Relaxed structures from a DFT study of Ba on Ta's site in LiTaO3 (R3c)

They can include metastable forms and reference structures, such as a clean host or a free molecule. Learned potentials proposed many of the starting structures, and made any amorphous part.

A periodic cell (BaLi38O114Ta37, charge -2, atomic moments summing to 0.9 μB), relaxed in r2SCAN:
190
Lattice="7.706 10.3812 4.6005 12.8434 -1.483 -4.6005 -5.1374 11.8642 -4.6005" pbc="T T T"
Li 7.7 10.378 -8.9
O 6.01 10.47 -7.662
O 8.476 8.855 -7.65
O 8.648 11.771 -7.596
Li 5.147 8.876 -6.964
Li 10.259 8.942 -6.866
Li 7.693 13.284 -6.842
Ta 10.276 5.954 -6.161
Ta 2.592 10.394 -6.169
Ta 10.284 14.825 -6.169
Ba 7.643 10.29 -5.685
O 6.279 8.383 -5.274
O 12.218 3.015 -5.21
O 9.283 4.624 -5.198
O 6.788 5.675 -5.232
O 11.932 5.709 -5.212
O 9.644 7.483 -5.212
O 1.578 9.08 -5.202
O -0.92 10.179 -5.214
O 4.234 10.172 -5.191
O 9.955 10.224 -5.164
O 1.951 11.925 -5.202
O 12.258 11.9 -5.208
O 6.768 12.423 -5.174
O 9.275 13.539 -5.19
O 4.136 13.565 -5.201
O 11.936 14.62 -5.206
O 9.668 16.377 -5.212
O 11.857 17.984 -5.21
O 4.383 7.376 -5.134
O 12.064 8.914 -5.139
O 6.811 14.902 -5.127
Li 10.351 11.966 -4.556
Li 12.858 16.337 -4.57
Li 10.292 2.967 -4.526
Li 7.75 7.256 -4.526
Li 12.895 7.329 -4.494
Li 2.477 7.413 -4.49
Li 0.005 11.87 -4.529
Li 5.038 11.932 -4.549
Li 7.773 16.413 -4.501
Ta 10.286 0.004 -3.856
Ta 7.717 4.416 -3.856
Ta -0.002 8.899 -3.872
Ta 10.353 8.951 -3.87
Ta 12.872 13.333 -3.886
Ta 2.561 13.367 -3.861
Ta 7.665 13.396 -3.863
Ta 10.28 17.814 -3.873
Ta 15.449 17.793 -3.888
Ta 12.842 4.441 -3.847
Ta 5.044 8.887 -3.764
Ta -2.584 13.343 -3.842
O 8.601 8.737 -3.02
O 5.858 10.433 -3.002
O 8.704 12.014 -2.97
O 13.746 17.528 -2.983
O 8.61 -0.174 -2.908
O 5.82 1.545 -2.905
O 10.918 1.583 -2.916
O 3.594 3.138 -2.921
O 8.718 3.149 -2.887
O 13.852 3.119 -2.9
O 6.062 4.259 -2.915
O 11.186 4.269 -2.923
O 3.208 5.983 -2.902
O 8.318 6.022 -2.948
O 13.529 5.964 -2.91
O 11.358 7.528 -2.9
O 0.983 7.562 -2.9
O -1.643 8.703 -2.907
O 3.383 8.709 -2.891
O 13.827 8.704 -2.876
O 0.671 10.437 -2.928
O 16.076 10.447 -2.928
O -1.506 12.017 -2.921
O 3.628 12.036 -2.938
O 13.859 12.013 -2.916
O 0.957 13.138 -2.888
O 11.201 13.114 -2.94
O 16.331 13.169 -2.909
O -1.889 14.897 -2.909
O 3.245 14.886 -2.914
O 13.492 14.851 -2.893
O 8.378 14.981 -2.896
O 16.431 16.433 -2.92
O 1.007 16.455 -2.927
O 6.123 16.528 -2.868
O 11.28 16.481 -2.914
O 3.486 17.595 -2.937
O 8.632 17.639 -2.911
O 10.933 19.348 -2.911
O 6.038 7.6 -2.758
O 11.004 10.362 -2.732
O 6.093 13.25 -2.745
Li 10.271 5.951 -2.268
Li 0.009 14.806 -2.258
Li 10.288 14.822 -2.274
Li 7.69 19.296 -2.257
Li 7.743 1.505 -2.233
Li -0.007 5.92 -2.243
Li 5.118 5.914 -2.217
Li 15.438 5.946 -2.242
Li 2.557 10.427 -2.231
Li 7.735 10.4 -2.176
Li 12.904 10.376 -2.201
Li 15.424 14.837 -2.24
Li 5.138 14.892 -2.209
Ta 0.032 2.965 -1.555
Ta 5.146 2.964 -1.562
Ta 7.712 7.437 -1.582
Ta 12.843 7.426 -1.574
Ta 17.99 7.45 -1.562
Ta 5.151 11.915 -1.561
Ta 10.297 11.862 -1.576
Ta 15.434 11.868 -1.57
Ta 2.581 16.319 -1.582
Ta 7.728 16.314 -1.573
Ta 12.876 16.308 -1.597
Ta 5.134 20.759 -1.566
Ta 10.35 2.979 -1.522
Ta 2.545 7.389 -1.538
Ta -0.014 11.801 -1.541
O 1.702 2.776 -0.652
O 17.301 8.994 -0.679
O 1.913 17.826 -0.666
O 4.146 19.379 -0.686
O 1.955 0.049 -0.615
O 4.17 1.645 -0.635
O 6.798 2.777 -0.597
O 4.514 4.517 -0.624
O 9.617 4.548 -0.643
O 1.567 6.06 -0.6
O 6.742 6.118 -0.591
O 11.865 6.11 -0.584
O 4.207 7.2 -0.608
O 14.52 7.206 -0.616
O 9.371 7.252 -0.645
O 1.931 8.925 -0.58
O 7.09 8.976 -0.621
O 12.239 8.957 -0.591
O 4.166 10.528 -0.644
O 9.267 10.564 -0.613
O 14.41 10.555 -0.615
O 19.552 10.569 -0.617
O 1.703 11.656 -0.645
O 6.797 11.657 -0.615
O 11.919 11.703 -0.566
O 17.07 11.695 -0.643
O 4.478 13.376 -0.563
O 9.632 13.415 -0.634
O 14.773 13.392 -0.6
O 1.586 14.989 -0.609
O 6.705 15.021 -0.591
O 11.84 14.989 -0.638
O 4.229 16.096 -0.621
O 9.358 16.133 -0.584
O 7.076 17.878 -0.614
O 1.653 20.544 -0.636
Li 7.731 4.464 0.034
Li 10.299 8.917 0.047
Li 15.417 8.908 0.036
Li 2.567 13.339 0.05
Li 7.712 13.362 0.048
Li 5.156 17.786 0.032
Li 2.598 4.434 0.06
Li 5.15 8.895 0.054
Li 12.849 13.371 0.057
Ta 5.154 5.94 0.74
Ta 10.28 5.944 0.715
Ta 2.594 10.391 0.718
Ta 7.716 10.395 0.744
Ta 12.854 10.398 0.75
Ta 10.285 14.833 0.717
Ta 5.15 14.846 0.756
O 3.507 5.738 1.693
O 5.791 7.478 1.672
O 10.923 7.493 1.655
O 3.603 9.058 1.659
O 8.713 9.066 1.685
O 13.851 9.073 1.708
O 6.066 10.199 1.682
O 11.203 10.187 1.687
O 8.373 11.926 1.685
O 6.155 13.516 1.685
O 8.636 14.628 1.673
O 5.799 16.37 1.697
Li 7.706 7.413 2.344
Li 5.145 11.883 2.366
Li 10.298 11.876 2.375

A periodic cell (BaLi38O114Ta37, atomic moments summing to 0.9 μB), relaxed in r2SCAN with forces of up to 0.10 eV/Å left:
190
Lattice="7.706 10.3812 4.6005 12.8434 -1.483 -4.6005 -5.1374 11.8642 -4.6005" pbc="T T T"
Li 7.713 10.371 -8.942
O 8.488 8.855 -7.734
O 8.628 11.844 -7.662
O 6.095 10.514 -7.578
Li 5.22 8.934 -6.898
Li 7.678 13.312 -6.831
Ta 10.289 5.876 -6.272
Ta 2.597 10.407 -6.196
Ta 10.266 14.868 -6.186
Ba 8.089 10.298 -5.763
O 9.541 7.468 -5.273
O 6.406 8.584 -5.266
O 12.212 3.031 -5.226
O 9.276 4.626 -5.229
O 6.788 5.694 -5.232
O 11.899 5.749 -5.223
O 4.492 7.445 -5.181
O 11.911 8.931 -5.151
O 1.559 9.09 -5.225
O -0.987 10.192 -5.163
O 4.197 10.183 -5.175
O 1.931 11.93 -5.233
O 12.267 11.925 -5.237
O 6.837 12.26 -5.154
O 4.124 13.544 -5.205
O 9.229 13.566 -5.23
O 11.895 14.614 -5.197
O 6.777 14.835 -5.151
O 9.655 16.414 -5.231
O 11.85 17.978 -5.221
Li 12.96 7.349 -4.551
Li 0.016 11.867 -4.586
Li 5.062 11.894 -4.621
Li 10.469 12.334 -4.588
Li 12.842 16.331 -4.599
Li 10.286 2.957 -4.537
Li 7.633 7.266 -4.479
Li 2.546 7.44 -4.524
Li 7.768 16.373 -4.514
O 10.188 10.545 -4.202
Ta 7.714 4.421 -3.87
Ta 12.82 4.457 -3.868
Ta 10.333 8.557 -3.93
Ta 0.026 8.86 -3.911
Ta 2.538 13.349 -3.875
Ta 12.909 13.34 -3.89
Ta -2.584 13.41 -3.887
Ta 7.599 13.385 -3.884
Ta 10.304 17.813 -3.854
Ta 15.416 17.775 -3.92
Ta 10.332 -0.026 -3.834
Ta 5.078 8.922 -3.783
Li -2.481 10.363 -3.338
O 5.782 1.549 -2.956
O -1.652 8.661 -2.964
O 8.611 8.682 -3.023
O 5.85 10.455 -2.962
O 16.417 16.42 -2.962
O 13.751 17.557 -2.967
O 8.621 -0.19 -2.92
O 10.918 1.576 -2.905
O 8.709 3.137 -2.902
O 3.583 3.151 -2.946
O 13.841 3.154 -2.922
O 6.063 4.261 -2.924
O 11.179 4.261 -2.93
O 3.243 6.012 -2.913
O 8.327 6.002 -2.945
O 13.508 5.988 -2.92
O 0.999 7.558 -2.914
O 3.407 8.712 -2.915
O 13.77 8.675 -2.923
O 0.604 10.43 -2.924
O 10.913 10.365 -2.917
O 16.059 10.445 -2.93
O 3.582 12.026 -2.932
O 13.863 12.016 -2.928
O 8.648 12.104 -2.874
O 0.907 13.102 -2.922
O 11.203 13.113 -2.949
O 16.333 13.166 -2.912
O -1.891 14.924 -2.922
O 3.208 14.879 -2.931
O 13.508 14.869 -2.909
O 8.374 14.984 -2.921
O 0.995 16.458 -2.93
O 6.124 16.522 -2.882
O 11.287 16.477 -2.917
O 3.492 17.593 -2.94
O 8.649 17.639 -2.916
O 10.953 19.343 -2.902
O 11.282 7.418 -2.842
O 6.069 7.597 -2.807
O -1.651 12.043 -2.831
O 6.027 13.263 -2.78
Li 7.72 1.494 -2.265
Li 0.023 5.918 -2.254
Li 15.446 5.938 -2.263
Li 0 14.801 -2.274
Li 10.287 14.868 -2.3
Li 7.705 19.279 -2.274
Li 5.14 5.929 -2.233
Li 10.232 5.857 -2.171
Li 2.525 10.414 -2.243
Li 7.757 10.389 -2.192
Li 12.937 10.379 -2.246
Li 15.424 14.829 -2.245
Li 5.115 14.905 -2.243
Ta 0.018 2.975 -1.574
Ta 5.136 2.977 -1.583
Ta 7.703 7.427 -1.575
Ta 17.984 7.444 -1.574
Ta -0.049 11.802 -1.567
Ta 5.136 11.9 -1.585
Ta 15.452 11.875 -1.56
Ta 10.215 11.967 -1.552
Ta 2.578 16.321 -1.608
Ta 7.736 16.294 -1.594
Ta 12.883 16.302 -1.607
Ta 5.122 20.771 -1.64
Ta 10.306 2.965 -1.547
Ta 2.564 7.412 -1.548
Ta 12.914 7.405 -1.536
O 1.706 2.801 -0.693
O 12.202 8.966 -0.675
O 17.336 8.985 -0.651
O 11.889 11.655 -0.665
O 1.901 17.834 -0.689
O 4.148 19.402 -0.709
O 1.645 20.539 -0.659
O 1.968 0.032 -0.605
O 4.168 1.642 -0.646
O 6.782 2.768 -0.62
O 4.499 4.519 -0.636
O 9.624 4.547 -0.649
O 1.557 6.097 -0.616
O 6.731 6.104 -0.601
O 11.89 6.105 -0.576
O 4.216 7.215 -0.613
O 9.37 7.237 -0.649
O 14.543 7.254 -0.594
O 1.934 8.947 -0.613
O 7.085 8.979 -0.64
O 4.134 10.546 -0.636
O 14.408 10.55 -0.638
O 9.265 10.571 -0.645
O 19.557 10.575 -0.619
O 1.629 11.639 -0.631
O 6.774 11.674 -0.615
O 17.073 11.689 -0.634
O 4.457 13.377 -0.573
O 14.763 13.398 -0.615
O 9.596 13.451 -0.601
O 1.585 14.997 -0.616
O 6.705 15.017 -0.601
O 11.831 15.007 -0.644
O 4.225 16.095 -0.639
O 9.37 16.152 -0.597
O 7.08 17.876 -0.647
Li 5.161 17.797 -0.061
Li 7.725 4.448 0.012
Li 2.581 4.478 0.033
Li 10.288 8.922 -0.017
Li 15.454 8.946 0.047
Li 2.542 13.324 0.042
Li 12.834 13.356 0.031
Li 5.145 8.904 0.052
Li 7.682 13.378 0.063
Ta 5.152 5.939 0.728
Ta 10.286 5.942 0.713
Ta 2.583 10.397 0.717
Ta 7.697 10.41 0.722
Ta 12.851 10.394 0.705
Ta 5.125 14.807 0.708
Ta 10.287 14.886 0.74
O 10.943 7.495 1.638
O 11.191 10.195 1.645
O 3.497 5.749 1.678
O 5.781 7.48 1.659
O 3.576 9.066 1.668
O 8.696 9.07 1.656
O 13.836 9.074 1.676
O 6.056 10.199 1.668
O 8.365 11.935 1.669
O 6.157 13.518 1.669
O 8.638 14.658 1.678
O 5.804 16.345 1.685
Li 7.697 7.424 2.341
Li 10.294 11.891 2.335
Li 5.14 11.88 2.378

A periodic cell (BaLi38O114Ta37, charge +2, atomic moments summing to 0.9 μB), relaxed in r2SCAN:
190
Lattice="7.706 10.3812 4.6005 12.8434 -1.483 -4.6005 -5.1374 11.8642 -4.6005" pbc="T T T"
Li 7.675 10.389 -8.908
O 5.993 10.496 -7.614
O 8.622 11.774 -7.575
O 8.395 8.86 -7.542
Li 5.158 8.832 -7.154
Li 7.631 13.361 -7.136
Li 10.229 8.935 -6.899
Ta 10.261 5.946 -6.122
Ta 2.587 10.376 -6.114
Ta 10.257 14.808 -6.124
Ba 7.575 10.419 -5.7
O 6.811 5.707 -5.256
O 4.82 7.569 -5.272
O 6.082 8.364 -5.329
O 6.748 12.805 -5.312
O 6.691 14.296 -5.266
O 12.215 3.005 -5.181
O 9.279 4.591 -5.175
O 11.916 5.715 -5.166
O 1.566 9.05 -5.17
O 11.861 9.059 -5.151
O -0.931 10.164 -5.192
O 9.937 10.161 -5.238
O 1.898 11.901 -5.174
O 12.193 11.919 -5.224
O 4.054 13.502 -5.246
O 11.921 14.636 -5.169
O 9.625 16.359 -5.16
O 11.831 17.979 -5.191
O 9.606 7.453 -5.147
O 4.221 10.222 -5.106
O 9.286 13.502 -5.097
Li 10.289 2.906 -4.692
Li 12.892 16.364 -4.719
Li -0.053 11.881 -4.592
Li 7.708 7.278 -4.484
Li 12.858 7.363 -4.467
Li 10.37 11.911 -4.486
Li 4.973 12.008 -4.453
Li 2.369 7.415 -4.38
Li 7.793 16.483 -4.392
Ta 10.215 -0.037 -3.889
Ta 7.619 4.481 -3.927
Ta 12.838 13.264 -3.929
Ta 2.546 13.371 -3.863
Ta 15.47 17.8 -3.872
Ta 12.825 4.443 -3.824
Ta 10.306 8.843 -3.753
Ta -0.033 8.915 -3.831
Ta -2.611 13.364 -3.838
Ta 10.281 17.816 -3.844
Ta 5.026 8.989 -3.658
Ta 7.832 13.401 -3.652
O 10.827 1.585 -3.012
O 8.546 8.755 -3.016
O 5.91 10.502 -2.983
O -1.525 12.022 -2.951
O 13.742 17.488 -3.028
O 8.568 -0.213 -2.897
O 5.774 1.531 -2.886
O 8.576 3.091 -2.918
O 13.83 3.123 -2.854
O 3.578 3.156 -2.925
O 11.186 4.229 -2.852
O 6.021 4.27 -2.928
O 3.191 6.03 -2.929
O 8.287 6.006 -2.935
O 13.514 5.959 -2.878
O 11.317 7.499 -2.882
O 0.96 7.563 -2.884
O -1.654 8.713 -2.853
O 3.363 8.723 -2.882
O 13.765 8.664 -2.904
O 0.651 10.434 -2.887
O 16.027 10.432 -2.937
O 8.703 11.904 -2.947
O 13.829 11.98 -2.933
O 3.631 12.062 -2.921
O 11.197 13.093 -2.912
O 16.329 13.14 -2.909
O 0.921 13.161 -2.878
O 13.57 14.789 -2.913
O -1.921 14.898 -2.877
O 3.237 14.875 -2.922
O 8.436 14.973 -2.871
O 16.44 16.433 -2.902
O 0.999 16.467 -2.915
O 6.189 16.465 -2.938
O 11.277 16.481 -2.855
O 3.505 17.553 -2.94
O 8.626 17.629 -2.883
O 10.931 19.318 -2.857
O 6.039 7.633 -2.781
O 10.954 10.35 -2.755
O 6.142 13.212 -2.773
Li 15.513 14.791 -2.283
Li -0.013 14.86 -2.292
Li 7.613 1.406 -2.231
Li -0.031 5.915 -2.216
Li 5.081 5.933 -2.211
Li 10.259 5.914 -2.219
Li 15.431 5.928 -2.232
Li 12.883 10.336 -2.207
Li 2.532 10.445 -2.194
Li 10.316 14.841 -2.178
Li 5.144 14.881 -2.231
Li 7.697 19.311 -2.221
Li 7.731 10.365 -2.075
Ta 12.921 16.151 -1.758
Ta 10.055 2.956 -1.726
Ta 17.991 7.43 -1.56
Ta -0.003 11.868 -1.614
Ta 15.385 11.853 -1.573
Ta 2.579 16.301 -1.567
Ta 0.003 2.947 -1.54
Ta 5.117 2.974 -1.549
Ta 2.512 7.377 -1.504
Ta 7.679 7.401 -1.537
Ta 12.873 7.41 -1.532
Ta 10.336 11.841 -1.504
Ta 5.141 11.918 -1.511
Ta 7.687 16.374 -1.507
Ta 5.12 20.774 -1.547
O 17.272 8.967 -0.666
O 17.03 11.658 -0.673
O 1.936 17.824 -0.672
O 1.927 0.039 -0.591
O 4.129 1.661 -0.634
O 1.677 2.776 -0.632
O 6.768 2.781 -0.586
O 4.482 4.521 -0.604
O 9.671 4.469 -0.632
O 1.556 6.048 -0.565
O 6.709 6.104 -0.58
O 11.867 6.082 -0.591
O 4.185 7.201 -0.595
O 9.364 7.199 -0.645
O 14.515 7.217 -0.573
O 1.893 8.929 -0.587
O 12.217 8.938 -0.585
O 7.09 8.962 -0.601
O 4.143 10.526 -0.648
O 14.384 10.538 -0.6
O 9.27 10.554 -0.577
O 19.532 10.555 -0.602
O 1.637 11.632 -0.639
O 6.79 11.652 -0.584
O 4.479 13.388 -0.561
O 9.633 13.419 -0.637
O 14.731 13.396 -0.624
O 1.566 14.965 -0.62
O 6.708 15.014 -0.593
O 11.833 15.06 -0.629
O 4.231 16.089 -0.611
O 9.339 16.15 -0.581
O 7.015 17.874 -0.573
O 4.137 19.394 -0.643
O 1.632 20.549 -0.601
O 11.932 11.688 -0.541
Li 2.572 4.419 0.082
Li 7.707 4.459 0.094
Li 5.139 8.884 0.091
Li 10.283 8.897 0.086
Li 15.399 8.913 0.068
Li 2.565 13.327 0.065
Li 7.704 13.357 0.106
Li 12.823 13.356 0.109
Li 5.101 17.785 0.079
Ta 10.293 5.939 0.732
Ta 2.568 10.366 0.733
Ta 10.254 14.846 0.743
Ta 5.107 5.926 0.765
Ta 7.711 10.384 0.779
Ta 12.86 10.358 0.783
Ta 5.145 14.855 0.769
O 3.486 5.724 1.745
O 5.768 7.468 1.692
O 10.917 7.458 1.685
O 8.705 9.041 1.704
O 13.847 9.047 1.74
O 3.578 9.052 1.669
O 6.05 10.186 1.698
O 11.192 10.161 1.704
O 8.367 11.919 1.704
O 6.154 13.518 1.694
O 8.625 14.631 1.691
O 5.788 16.365 1.729
Li 5.113 11.882 2.346
Li 7.703 7.38 2.353
Li 10.289 11.881 2.379

A periodic cell (BaLi16O48Ta15, charge +3), relaxed in r2SCAN with forces of up to 0.24 eV/Å left:
80
Lattice="5.1374 -8.8982 0 -5.1374 -8.8982 0 -5.1374 -2.9661 -9.201" pbc="T T T"
Li -5.159 -11.88 -9.077
Li -0.11 -11.702 -8.941
Ta -5.023 -6.056 -8.835
Ta -5.162 -14.805 -8.45
Ta -2.651 -10.386 -8.523
Ta -7.755 -10.403 -8.392
O -1.68 -11.711 -7.706
O -4.248 -19.396 -7.582
O -4.503 -13.254 -7.56
O -1.971 -8.785 -7.636
O -4.247 -7.317 -7.564
O -4.066 -16.084 -7.46
O -6.782 -15.04 -7.497
O -4.252 -10.562 -7.504
O -7.102 -8.803 -7.468
O -6.684 -11.701 -7.439
O -1.491 -14.824 -7.302
O -4.675 -4.684 -7.303
Li -5.201 -17.765 -7.231
Li -2.675 -13.216 -7.095
Li -5.221 -8.956 -6.858
Li -2.564 -4.398 -6.708
O -0.522 -14.184 -6.397
Ta -2.77 -7.438 -6.337
Ta -5.117 -11.894 -6.171
Ta -2.633 -16.395 -6.077
Ba -0.27 -11.676 -5.605
O -3.311 -12.107 -5.292
O -0.931 -9.295 -5.294
O -3.644 -8.719 -5.245
O -0.993 -7.809 -5.226
O -6.089 -7.651 -5.175
O -3.098 -5.935 -5.228
O -3.092 -3.22 -5.206
O -3.553 -17.67 -5.064
O -3.147 -14.76 -5.146
O -5.926 -13.254 -5.136
O -5.705 -10.388 -5.133
Li -7.578 -10.454 -4.512
Li -2.796 -10.3 -4.532
Li -4.958 -6.126 -4.471
Li -0.026 -5.956 -4.498
Ta -5.171 -8.885 -3.861
Ta -2.523 -4.406 -3.892
Ta -2.784 -13.341 -3.76
Ta 0.142 -8.828 -3.626
O -1.851 -11.764 -3.073
O -1.536 -14.555 -2.989
O 0.909 -13.545 -3.023
O -1.651 -18.033 -2.892
O 0.971 -10.33 -2.904
O -4.052 -10.182 -2.923
O -4.476 -7.347 -2.95
O 0.766 -7.232 -2.912
O -1.471 -5.842 -2.942
O -4.305 -13.399 -2.777
O -1.565 -8.991 -2.754
O -1.907 -2.929 -2.805
Li -5.183 -11.702 -2.622
Li -2.598 -7.313 -2.275
Li -2.482 -16.248 -2.204
Li -0.019 -11.946 -2.155
Ta 0.033 -14.837 -1.613
Ta -2.502 -10.282 -1.609
Ta 2.59 -10.395 -1.515
Ta -0.105 -5.995 -1.524
O -1.063 -16.082 -0.71
O 1.845 -8.821 -0.715
O -3.466 -6.201 -0.663
O 1.593 -6.068 -0.668
O -0.531 -13.281 -0.617
O -3.474 -11.787 -0.646
O -0.901 -10.631 -0.627
O -1.003 -7.304 -0.571
O -0.856 -1.667 -0.581
O 1.63 -11.688 -0.522
O -3.213 -8.954 -0.497
O -0.842 -4.444 -0.534
Li -2.408 -13.482 -0.078
Li 2.391 -13.44 -0.004

A periodic cell (BaLi16O48Ta15, charge +3), relaxed in HSE06 with forces of up to 0.10 eV/Å left:
80
Lattice="5.1374 -8.8982 0 -5.1374 -8.8982 0 -5.1374 -2.9661 -9.201" pbc="T T T"
Li -0.007 -11.869 -8.935
Ta -7.745 -10.43 -8.532
Ta -2.523 -10.397 -8.529
Ta -5.16 -5.889 -8.531
Ta -5.145 -14.838 -8.407
O -4.191 -19.354 -7.629
O -1.651 -15.124 -7.603
O -1.706 -11.753 -7.626
O -6.64 -11.669 -7.599
O -1.994 -8.817 -7.607
O -4.394 -4.507 -7.621
O -4.23 -10.514 -7.545
O -6.993 -8.889 -7.547
O -4.204 -7.312 -7.545
O -4.138 -16.126 -7.407
O -6.766 -15.062 -7.416
O -4.527 -13.318 -7.415
Li -5.195 -17.782 -7.116
Li -2.563 -13.413 -7.114
Li -7.667 -13.321 -7.107
Li -5.144 -8.905 -6.873
Ta -2.486 -16.511 -6.307
Ta -5.023 -11.701 -6.306
Ta -2.782 -7.408 -6.305
Ba -0.003 -11.866 -5.772
O -2.85 -14.657 -5.289
O -1.624 -13.873 -5.323
O -6.434 -12.948 -5.284
O -0.924 -9.458 -5.325
O -0.996 -8.004 -5.281
O -2.592 -3.384 -5.322
O -3.53 -17.611 -5.155
O -3.548 -12.057 -5.154
O -5.748 -10.312 -5.223
O -3.62 -8.727 -5.222
O -6.059 -7.673 -5.221
O -3.203 -5.946 -5.161
Li -7.527 -10.347 -4.488
Li -2.703 -10.254 -4.491
Li -5.195 -6.113 -4.493
Li -0.025 -5.937 -4.306
Ta -5.145 -8.904 -3.868
Ta -2.677 -13.258 -3.685
Ta 0.134 -8.867 -3.684
Ta -2.613 -4.593 -3.679
O -4.378 -13.536 -2.989
O 0.769 -13.511 -3.028
O -1.816 -11.728 -3.021
O 1.027 -10.377 -3.02
O 0.74 -7.25 -2.991
O -1.518 -5.927 -2.987
O -1.654 -18.098 -2.935
O -4.061 -10.183 -2.935
O -4.571 -7.323 -2.94
O -1.673 -14.564 -2.764
O -1.5 -9.085 -2.766
O -1.979 -3.065 -2.771
Li -2.535 -16.295 -2.261
Li -2.57 -7.469 -2.267
Li -0.046 -2.952 -2.264
Li -0.007 -11.873 -2.093
Ta -0.01 -14.843 -1.542
Ta -2.573 -10.386 -1.546
Ta 2.566 -10.393 -1.541
Ta -0.005 -5.939 -1.496
O -3.561 -11.776 -0.71
O 1.855 -8.837 -0.714
O -0.995 -7.277 -0.666
O -3.449 -6.097 -0.708
O 1.65 -6.126 -0.666
O -0.669 -4.411 -0.669
O -0.998 -16.165 -0.632
O -0.583 -13.307 -0.555
O -3.22 -8.865 -0.632
O -0.93 -1.687 -0.629
O 1.535 -11.655 -0.547
O -0.963 -10.646 -0.547
Li -2.538 -13.408 -0.041
Li -0.069 -8.906 -0.042
Li -2.539 -4.398 -0.038

A periodic cell (BaLi16O48Ta15, charge +2, net moment 1 μB), relaxed in HSE06 with forces of up to 0.19 eV/Å left:
80
Lattice="5.1374 -8.8982 0 -5.1374 -8.8982 0 -5.1374 -2.9661 -9.201" pbc="T T T"
Li -5.165 -11.87 -9.139
Li -0.043 -11.827 -8.935
Ta -7.74 -10.458 -8.506
Ta -2.605 -10.402 -8.525
Ta -5.148 -5.878 -8.533
Ta -5.146 -14.829 -8.426
O -1.699 -11.759 -7.696
O -4.197 -19.35 -7.627
O -1.654 -15.124 -7.614
O -2.001 -8.822 -7.617
O -4.219 -7.326 -7.557
O -4.412 -4.519 -7.585
O -6.768 -15.065 -7.458
O -4.489 -13.313 -7.477
O -6.667 -11.701 -7.539
O -4.235 -10.605 -7.521
O -6.989 -8.909 -7.523
O -4.132 -16.126 -7.433
Li -5.203 -17.778 -7.155
Li -2.564 -13.404 -7.149
Li -7.711 -13.321 -6.9
Li -5.125 -8.989 -6.866
Ta -2.48 -16.495 -6.318
Ta -2.779 -7.411 -6.333
Ta -5.1 -11.841 -6.187
Ba -0.123 -11.828 -5.776
O -2.868 -14.662 -5.278
O -1.629 -13.891 -5.343
O -0.928 -9.425 -5.332
O -1.003 -7.967 -5.28
O -2.903 -3.201 -5.283
O -3.534 -17.569 -5.156
O -6.114 -13.182 -5.176
O -3.49 -12.034 -5.155
O -5.737 -10.339 -5.201
O -3.624 -8.722 -5.24
O -6.056 -7.668 -5.225
O -3.172 -5.936 -5.218
Li -7.574 -10.34 -4.525
Li -2.718 -10.244 -4.498
Li -5.135 -6.088 -4.499
Li -0.046 -5.819 -4.342
Ta -5.147 -8.898 -3.875
Ta -2.529 -4.512 -3.795
Ta -2.658 -13.241 -3.69
Ta 0.139 -8.83 -3.691
O 0.856 -13.51 -3.068
O -1.793 -11.722 -3.008
O 1.02 -10.334 -3.012
O -4.542 -7.328 -2.951
O 0.741 -7.223 -2.995
O -1.521 -5.884 -2.968
O -1.645 -18.059 -2.937
O -4.322 -13.5 -2.935
O -4.054 -10.17 -2.935
O -1.64 -14.55 -2.788
O -1.506 -9.056 -2.777
O -1.934 -3.014 -2.789
Li -2.576 -7.421 -2.279
Li -2.526 -16.261 -2.23
Li -0.021 -2.93 -2.247
Li 0.041 -11.892 -2.123
Ta 0.014 -14.841 -1.563
Ta 2.58 -10.388 -1.562
Ta -2.552 -10.366 -1.549
Ta -0.034 -5.934 -1.506
O -3.55 -11.752 -0.702
O 1.86 -8.828 -0.735
O -3.447 -6.113 -0.687
O 1.632 -6.125 -0.672
O -0.674 -4.402 -0.671
O -1.001 -16.118 -0.642
O -0.561 -13.287 -0.593
O 1.555 -11.652 -0.576
O -0.946 -10.62 -0.559
O -3.223 -8.87 -0.617
O -0.987 -7.279 -0.636
O -0.924 -1.668 -0.625
Li -2.521 -13.414 -0.075
Li -2.548 -4.4 -0.068
